Simulation summary

orthorhombic Sc6SiGeS4 in Pmmn, no. 59, superlattice period 2 + 2 by r2SCAN -> E_f -1.76 eV/atom
hexagonal NaLiB2C2 in P-6m2, no. 187, superlattice period 4 + 4 by SevenNet-l3i5 (machine-learned potential) -> E_f -0.24 eV/atom
cubic TiTcPdAl in F-43m, no. 216 by mBEEF (remark: doubtful: it includes the strain energy of another functional's geometry) -> E_f -0.82 eV/atom
tetragonal MoBO4 in I-4, no. 82 by r2SCAN -> ρ 3.345 g cm⁻³, average distance from each atom to its closest neighbor 1.530 Å, lattice parameter along the a axis 4.681 Å, cell length c 7.735 Å, average distance from Mo to its 4 nearest neighbors 1.831 Å
orthorhombic MoPtPd in Imm2, no. 44 by RPA@r²SCAN -> E_f -0.29 eV/atom
HfS2 in P63/mmc by r²SCAN+rVV10 (remark: doubtful: it includes the strain energy of another functional's geometry) -> E_f -1.64 eV/atom
hexagonal MnCoGe in P6_3/mmc, no. 194 by LDA -> electronic density of states near the Fermi level (within about 0.4 eV) 0.830 states/eV per atom, spin polarisation near the Fermi level -14.78 %, maximum local spin moment 2.206 μ_B, E_MAE (easy axis > 0) -0.014 meV per atom, volumetric magnetocrystalline anisotropy Kmc (positive for easy axis, negative for easy plane) -0.192 MJ/m³, orbital magnetic moment μL of the most magnetic species 0.017 μ_B; vs experiment: ordered moment = 2.4 μB (hexagonal Ni2In-type, for Mn, NMR)
monoclinic Ba2CPNIBr in Pm, no. 6, superlattice period 2 + 2 by evGW0@r²SCAN -> theoretical band gap 4.65 eV
PdCu3 in I4/mmm by r²SCAN+SOC -> E_f -0.09 eV/atom
orthorhombic Co4NiPt in Pmn2_1, no. 31, superlattice period 2 + 2 by PBEsol+DMFT -> long-time d-shell moment in the paramagnet (maximum over sites) 0.938 μ_B, largest instantaneous d-shell moment m_inst 1.672 μ_B, quasiparticle mass enhancement 2.369
monoclinic TiVB2 in C2/m, no. 12, superlattice period 4 + 4 by r2SCAN -> ρ 5.118 g cm⁻³, average distance from each atom to its closest neighbor 2.036 Å, lattice parameter along the a axis 8.251 Å, cell length b 3.158 Å, cell length c 12.00 Å, β (conventional cell) 90.01 deg
hexagonal titanium(II) telluride in P-6m2, no. 187 by r²SCAN-L -> E_f -0.65 eV/atom
Heusler MnCo2Sn by PET-OMat-S (machine-learned potential) -> E_f -0.12 eV/atom; vs experiment: formation enthalpy = -62.5 kJ/mol (give or take 0.029, at 298 K, by direct synthesis calorimetry)
ZnCN2 in R-3m by r2SCAN (remark: doubtful) -> mh* (harmonic average over directions) 0.877 m₀
BeMg2SSe2 in Imm2 by PBEsol -> E_f -1.08 eV/atom
ZrNiCuAl in P-3m1 by r2SCAN -> E_f -0.53 eV/atom
Ir2Co3Ni3 in Pmn21, 2 + 2 superlattice by r2SCAN -> average volume per atom 11.7 Å³/atom
tetragonal CoCu3 in I4/mmm, no. 139 by v2-sregTM -> electronic density of states near the Fermi level (within about 0.4 eV) 0.956 states/eV per atom, spin polarisation near the Fermi level -68.39 %, maximum local spin moment 1.576 μ_B
orthorhombic Mg2TiGeO6 in Amm2, no. 38, superlattice period 2 + 2 by AM05 -> theoretical band gap 2.21 eV
monoclinic Hf2CoSb in P2_1/m, no. 11 by r2SCAN -> average volume per atom 19.2 Å³/atom
Ba2ZnHgO4 in P2/m, 1 + 1 superlattice by r2SCAN -> optical transition energy (median) 7.486 eV
full-Heusler Fe2TiSi by r2SCAN -> average volume per atom 11.3 Å³/atom
tetragonal TaNbCo6 in P4/mmm, no. 123, superlattice period 2 + 2 by r2SCAN -> E_f -0.04 eV/atom
YGe3 in Cmcm by HSE06 -> theoretical band gap 0.00 eV
rhombohedral Cs2KCu3AsP in R3m, no. 160 by r2SCAN -> average volume per atom 28.9 Å³/atom
monoclinic HfZrB in P2/c, no. 13, superlattice period 2 + 2 by PBEsol -> E_f -0.52 eV/atom
Ni3Pd3Cd2 in P-6m2, 1 + 1 superlattice by r2SCAN -> ρ 10.24 g cm⁻³, average distance from each atom to its closest neighbor 2.634 Å, lattice parameter along the a axis 5.551 Å, cell length c 4.374 Å, average distance from Pd to its 12 nearest neighbors 2.730 Å, average distance from Ni to its 12 nearest neighbors 2.742 Å
orthorhombic OsRuAl4 in Pmc2_1, no. 26, superlattice period 1 + 1 by PBEsol -> E_f -0.51 eV/atom
orthorhombic WRh in Pmma, no. 51 by PET-OMat-S (machine-learned potential) -> Debye temperature from elastic constants 390.6 K
rhombohedral Mg2ZrTiO6 in R3, no. 146, superlattice period 1 + 1 by r2SCAN -> E_f -3.35 eV/atom
Ti3Nb3Si2 in Pmm2, 1 + 1 superlattice by r2SCAN -> electronic density of states near the Fermi level (within about 0.4 eV) 0.828 states/eV per atom
monoclinic TiIrRh in P2/m, no. 10, superlattice period 1 + 1 by r2SCAN -> average distance from Ir to its 12 nearest neighbors 2.729 Å, average distance from Rh to its 12 nearest neighbors 2.731 Å